Calculated properties

## MgCdTe₂ in P3m1, No. 156, neutral point defect Cd(Mg), 36-atom cell, from the pure elements
PBE results
remark: doubtful: it includes the strain energy of another functional's geometry
ΔEf: 0.91 eV

## Fe₅CoNi₄ in P2/m, No. 10
WC results
net magnetization: 1.68 μB per atom

## Mg6ZnCd3O10 in Pm
HSE06 results
remark: doubtful: it includes the strain energy of another functional's geometry
mixing enthalpy with respect to R3̄m Mg₃Zn₂O₅ and R3̄m Mg₃Cd₂O₅: 13.20 meV atom⁻¹

## Cu₃NbSe₃S in R3m, No. 160, neutral point defect Vac(S), 32-atom cell
PBE results
mean outward NN displacement Δr around the defect: -0.073 angstrom
maximum displacement of a host atom from its unrelaxed position: 0.142 angstrom

## Li₂CrF₆ in P4₂/mnm, No. 136, point defect Fe(Cr), 1 in 4
WC results
calculated largest Eg near the Fermi energy: 1.434 eV
calculated energy gap between occupied and unoccupied states: 0.000 eV

## Sr₅ZrTi₄O₁₅ in R3̄m, No. 166, neutral point defect Vac(Ti) (site 2 of 2), 25-atom cell
PBE+U results
net spin magnetization integrated over the cell: 4 Bohr magnetons
largest local magnetic moment (spin contribution): 0.543 Bohr magnetons

## GeSi₃ in P2/m, No. 10, neutral point defect Siᵢ, 32-atom cell, Ge-rich
PBE results
ΔEf: 3.39 eV

## B2 IrAl in Pm3̄m, No. 221
MACE-MPA-0 (machine-learned potential) results
formation enthalpy: -0.96 eV/atom
measured: formation enthalpy -185 kJ/mol (give or take 0.018, by direct synthesis calorimetry)

## ZrNbCN in P3m1, No. 156
PBEsol results
remark: without LO-TO splitting
highest phonon wavenumber at q = 0 (without LO–TO splitting): 710 cm^-1

## Mg₆S₂Se₃Te in Pm, No. 6
r2SCAN results
formation enthalpy: -1.44 eV/atom

## tetragonal EuTiO₃
r2SCAN results
DOS within ~0.4 eV of EF: 0.739 states/eV per atom
spin polarization around the Fermi energy: 73.96 %
largest local magnetic moment (spin contribution): 6.405 Bohr magnetons

## (100) ZrO₂ surface in Pca2₁, No. 29, 13.1 Å film
r²SCAN0 results
electron affinity χ: 2.80 eV
measured: ZrO2 (phase not stated): electron affinity 2.5 eV

## ZrSnS₂Se₂ in Pm, No. 6, sheet, 1 layer
PET-OMat-S+D3(BJ) (machine-learned potential) results
cleavage energy: 0.36 J/m^2

## FeN, (110) film, about 9 Å thick, with Ni for the outermost Fe
PBE results
DOS within ~0.2 eV of EF: 0.709 states/eV per atom

## PtNiSi2 in Pmn21, (100) surface, 7.0 Å film
LDA results
workfunction: 4.96 eV

## hexagonal CsMgCl₃, neutral point defect Csᵢ, 30-atom cell
PBE results
net spin magnetization integrated over the cell: 1 Bohr magnetons
largest local magnetic moment (spin contribution): 0.136 Bohr magnetons

## Ta₂WS₆ in Cm, No. 8, sheet, 2 layers
MS2 results
workfunction: 6.09 eV

## B2 MgAu
SCAN results
DOS within ~0.4 eV of EF: 0.267 states/eV per atom

## RbLaCl₄ in R3̄m, No. 166
PET-OMAD-S (machine-learned potential) results
formation enthalpy: -2.06 eV/atom

## NbW₂S₅Se in Cm, No. 8, sheet, 1 layer
PBE+D3(BJ) results
mean NN distance: 2.428 angstrom
vertical height h between the lowest and highest atoms: 3.304 angstrom
cell length a: 3.243 angstrom
unit-cell parameter b: 16.86 angstrom

## BiSbSe₂Te in C2/m, No. 12
PBE+D3(BJ) results
calculated bandgap: 0.25 eV
measured: BiSbSe2Te (phase not stated): band gap 0.3 eV (single crystal, approximate, bulk gap of topological insulator)

## perovskite KNiF₃ in Pm3̄m, No. 221
r²SCAN0 results
net magnetization: 0.40 μB per atom

## B2 NiAl, point defect In(Al), 1 in 16
PBE results
remark: doubtful: it includes the strain energy of another functional's geometry
ΔE_sub: 1.71 eV

## As4S3Se3 in Cm, sheet, 2 layers
PBE+D4 results
remark: doubtful
directionally averaged hole effective mass (harmonic mean): 0.410 m0

## (010) Ge₂BiSbTe₅ surface in Cm, No. 8, 9.3 Å film
PBE results
remark: doubtful: the gap is so narrow that the bands may be crossed or inverted
calculated bandgap: 0.12 eV

## MoAg in P21/m
EAM (force field) results
remark: doubtful
G_VRH: 37.06 GPa
VRH-averaged elastic modulus E: 101.2 GPa
polycrystalline Poisson's ratio ν (Hill average): 0.365
speed of sound (longitudinal, polycrystalline): 4.239 km s⁻¹
shear sound speed (polycrystalline): 1.956 km s⁻¹
θD from elastic constants: 252.8 K

## PbF₂ in Fm3̄m, No. 225, point defect S(F), 1 in 16
PBEsol results
cell length a: 5.964 angstrom
average distance from the impurity site to the 4 nearest atoms: 2.697 angstrom
ΔV_atom/V_atom: 3.734 %

## BaPbV₂Se₆ in P6̄m2, No. 187
PBE results
net magnetization: 0.16 μB per atom

## PdPtTe₂ in P3̄m1, No. 164
PBEsol results
wavenumber of the lowest-lying optical phonon at the Brillouin zone centre (negative if imaginary): 56.86 cm^-1

## Al₂AsP in P3m1, No. 156, neutral point defect Vac(Al) (next to 3 As and 1 P), 36-atom cell, from the pure elements
PBEsol results
remark: doubtful: it includes the strain energy of another functional's geometry
ΔEf: 4.13 eV

## NbVC in P3m1, (11-20) surface, 7.5 Å film
LDA results
remark: doubtful: it includes the strain energy of another functional's geometry
surface formation energy: 3.49 J/m^2

## BiSbSeTe₂, sheet
vdW-DF2 results
electron affinity χ: 4.50 eV